Simulation summary

compound, space group, functional, cell volume per atom [Å3/atom], experiment
nickel pyrovanadate (Ni₂V₂O₇), C2/m, r²SCAN+rVV10, 11.5, Ni2V2O7 (P21/c): volume = 11.33 Å³/atom (diffraction)
CsAg₂VSe₃S, C2, DFT-r2SCAN, 28.7, -